{"compound": "monoclinic ordered GeS0.5Te0.5", "space_group": "Pm", "system": "-0.8% equibiaxial strain in (001)", "method": "HSE06 hybrid DFT", "remark": "doubtful: the step to a band edge, which was taken from another method's bands, may not hold here", "calculated direct gap Eg,dir [eV]": 0.285}
{"compound": "tetragonal NiAl6", "space_group": "I4/mmm", "method": "DFT (PBEsol)", "N(E) within ~0.2 eV of EF [states/eV per atom]": 0.367}
{"compound": "Ge3Si5C4", "space_group": "Pm", "system": "+1.2% biaxial strain in the (100) plane", "method": "r2SCAN meta-GGA", "a [angstrom]": 4.822, "lattice parameter b [angstrom]": 3.036, "c [angstrom]": 11.31, "theoretical density [g/cm^3]": 4.076, "mean nearest-neighbor separation [angstrom]": 1.942, "minimum distance from Si to its nearest neighbors [angstrom]": 1.848}
{"compound": "monoclinic Ga2AlAs2Sb", "space_group": "Cm", "method": "DFT-LDA", "calculated direct gap Eg,dir [eV]": 0.231}
{"compound": "monoclinic TiMo2SnSe8", "space_group": "C2/m", "system": "in the unit cell of TiMo2SnS8", "method": "optB86b-vdW", "N(E) within ~0.4 eV of EF [states/eV per atom]": 0.460}
{"compound": "rhombohedral ordered Zr0.2Ti0.8N", "space_group": "R-3m", "method": "PET-OMAD-S (machine-learned potential)", "single-crystal elastic constant C44 [GPa]": 191.7, "Poisson's ratio (Hill)": 0.254, "longitudinal wave velocity of the polycrystalline aggregate [km s⁻¹]": 8.819, "transverse acoustic velocity vT in polycrystalline form [km s⁻¹]": 5.067, "ΘD (elastic) [K]": 783.7}
{"compound": "monoclinic ScCu3In2O6", "space_group": "C2/m", "system": "-0.8% equibiaxial strain in (001)", "method": "PET-OMat-S (machine-learned potential)", "atomic volume [Å^3/atom]": 13.7}
{"compound": "Y3Sc2AlN6", "space_group": "Cm", "system": "-0.8% biaxial strain in the (100) plane", "method": "r2SCAN meta-GGA", "atomic volume [Å^3/atom]": 12.6}
{"compound": "ZrNbCSi", "space_group": "R3m", "method": "vdW-DF2", "remark": "doubtful: it includes the strain energy of another functional's geometry", "ΔEf [eV/atom]": -0.40}
{"compound": "rhombohedral ordered AlAs0.5Sb0.5", "space_group": "R3m", "method": "PW91", "hole conductivity effective mass (directional harmonic mean) [m₀]": 0.178}
{"compound": "cubic CdO", "space_group": "Fm-3m", "method": "DFT (PBEsol)", "atomic volume [Å^3/atom]": 12.9, "experiment": "volume = 12.95 Å³/atom (diffraction)"}
{"compound": "RbLi4La", "space_group": "P6/mmm", "system": "-1% uniaxial strain along [0001]", "method": "r2SCAN+rVV10", "atomic volume [Å^3/atom]": 36.5}
{"compound": "orthorhombic MgCoO2", "space_group": "Pmc2_1", "system": "-2.25% (001) biaxial strain, out-of-plane dimension fixed", "method": "DFT (PBEsol)", "maximum site-projected spin moment [μB]": 2.231, "mean biaxial stress (tension positive) [GPa]": -7.333}
{"compound": "Cd", "space_group": "Im-3m", "method": "r2SCAN meta-GGA", "atomic volume [Å^3/atom]": 22.1, "experiment": "Cd (P63/mmc): volume = 21.59 Å³/atom (diffraction)"}
{"compound": "trigonal HfTaC", "space_group": "P3m1", "method": "WC", "N(E) within ~0.2 eV of EF [states/eV per atom]": 0.944, "average Fermi velocity [10⁵ m/s]": 2.972}
{"compound": "trigonal W2MoNbSe8", "space_group": "P3m1", "system": "at 4 gigapascals", "method": "DFT-LDA", "N(E) within ~0.4 eV of EF [states/eV per atom]": 0.219}
{"compound": "tetragonal MgCu2Se2", "space_group": "P-4m2", "method": "DFT (PBEsol)", "remark": "doubtful", "single-crystal elastic constant C44 [GPa]": 22.90, "Poisson's ratio (Hill)": 0.357, "longitudinal wave velocity of the polycrystalline aggregate [km s⁻¹]": 4.277, "transverse acoustic velocity vT in polycrystalline form [km s⁻¹]": 2.019, "ΘD (elastic) [K]": 252.8}
{"compound": "hexagonal BiSb", "space_group": "P6_3/mmc", "method": "PET-OMAD-S (machine-learned potential)", "B0 [GPa]": 48}
{"compound": "orthorhombic ordered Sc0.4In0.2Al0.4N", "space_group": "Immm", "system": "at 6 gigapascals", "method": "DFT (PBEsol)", "longest N–neighbour distance in the first coordination sphere [angstrom]": 2.253, "relative volume variation [%]": -2.589}
{"compound": "cubic LaBiAl2O6", "space_group": "Fm-3m", "method": "DFT (PBE)", "calculated energy band gap [eV]": 2.27}
{"compound": "NiAs-type CrSb", "system": "at 10 gigapascals", "method": "DFT (PBEsol)", "relative volume variation [%]": -8.453}
{"compound": "CuAu-I-type PtMn", "method": "DFT-LDA", "remark": "not the ground state", "net spin moment [Bohr magnetons per atom]": 2.16}
{"compound": "VOCl", "space_group": "Pmmn", "system": "-1.6% biaxial strain in the (001) plane", "method": "DFT-LDA", "net spin moment [Bohr magnetons per atom]": 0.67}
{"compound": "orthorhombic In2GaP3", "space_group": "Imm2", "system": "+1.12% shear, axes [010] and [100]", "method": "DFT (PBEsol)", "mean nearest-neighbor separation [angstrom]": 2.419, "minimum distance from In to its nearest neighbors [angstrom]": 2.526, "longest In–neighbour distance in the first coordination sphere [angstrom]": 2.542}
{"compound": "WMoSe4", "space_group": "P-6m2", "system": "+1.2% biaxial strain in the (0001) plane", "method": "DFT-LDA", "min. optical phonon freq. at Γ (imag. as negative) [1/cm]": 29.15}
{"compound": "monoclinic ordered GeS0.25Se1.75", "space_group": "C2", "system": "+1.5% (010) biaxial strain, out-of-plane dimension fixed", "method": "HSE06@PBE", "calculated energy band gap [eV]": 2.67}
{"compound": "ScGaAl2N4", "space_group": "Pm", "method": "GW (G₀W₀@PBE)", "calculated energy band gap [eV]": 4.25}
{"compound": "6H-PbI2", "space_group": "P3m1", "method": "DFT-LDA", "atomic volume [Å^3/atom]": 39.3, "experiment": "volume = 41.84 Å³/atom (diffraction)"}
{"compound": "ilmenite-type MnGeO3", "space_group": "R-3", "system": "at 10 gigapascals", "method": "r2SCAN meta-GGA", "net spin moment [Bohr magnetons per atom]": 0.00}
{"compound": "Pd", "method": "SevenNet-l3i5 (machine-learned potential)", "longitudinal wave velocity of the polycrystalline aggregate [km s⁻¹]": 4.554, "transverse acoustic velocity vT in polycrystalline form [km s⁻¹]": 2.156, "ΘD (elastic) [K]": 289.9, "experiment": "longitudinal speed of sound = 4.54 km/s (fcc, 293 K), transverse speed of sound = 1900 m/s (fcc), Debye temperature = 275 K (fcc, 298 K, calorimetric)"}
{"compound": "Cs2Pb2Cl3IBr2", "space_group": "Pmm2", "method": "r2SCAN meta-GGA", "hole conductivity effective mass (directional harmonic mean) [m₀]": 0.213}
{"compound": "rhombohedral ordered Sc0.5In0.5N", "space_group": "R-3m", "system": "+2% (10-10) biaxial strain, out-of-plane dimension fixed", "method": "DFT (PBEsol)", "min. optical phonon freq. at Γ (imag. as negative) [1/cm]": 115.0}